First-principles data

Experimentally, K2CdO2 (Pbcn) has a volume of 19.20 Å³/atom (diffraction).
Task: estimate the HSE06 result for K2CdO2 (space group I4/mmm).
Answer: V/N 21.9 Å^3/atom